Computed values

Compound & Space group & System & Theory & Remark & Volume [A^3/atom] & measured \\
\hline
TaNb₅C₃N₃ & P3m1 & - & PBEsol & - & 10.7 & - \\
Ta2CuAs4 & P-4m2 & - & LDA & - & 16.9 & - \\
AlGa₃P₂Sb₂ & Cmm2 & +3% [001] uniaxial strain & HSE06 & - & 24.8 & - \\
ScSbS₂ & C2/c & - & SevenNet-0 (machine-learned potential) & - & 23.4 & - \\
Sc₄La & I4/mmm & +1.2% [001] uniaxial strain & SevenNet-l3i5 (machine-learned potential) & - & 26.6 & - \\
SrZnO2 & R-3m & - & PBEsol & - & 18.4 & SrZnO2 (Pnma): volume 13.90 Å³/atom (diffraction) \\
GaLaCa₂N & P4/mmm & - & rev-vdW-DF2 & - & 24.0 & - \\
RaSrSTe & R3m & - & rSCAN & - & 36.8 & - \\
PtRu₂Nb & C2/m & - & MACE-MPA-0 (machine-learned potential) & - & 15.2 & - \\
Sn₂ZnMgO₆ & Imm2 & - & HSE06 & - & 16.7 & - \\
In₃La₂Ge & Pmm2 & - & r²SCAN+SOC & - & 27.9 & - \\
strontium hexafluoroplumbate(IV) & R3̄ & - & r2SCAN & - & 19.7 & SrPbF6 (P42/mmc): volume 15.20 Å³/atom (diffraction) \\
Sn₆Se₂Te₃S & C2 & - & HSE06 & doubtful: the cell isn't fully relaxed & 29.9 & - \\
Li₃ClI₂ & Imm2 & -1.5% (001) biaxial strain & PET-OMat-S+D3(BJ) (machine-learned potential) & - & 26.4 & - \\
TlIrMnTa & F4̄3m & - & HSE06 & - & 15.8 & - \\
TiNbRh2Pt2Zn2 & C222 & - & PBEsol & - & 14.4 & - \\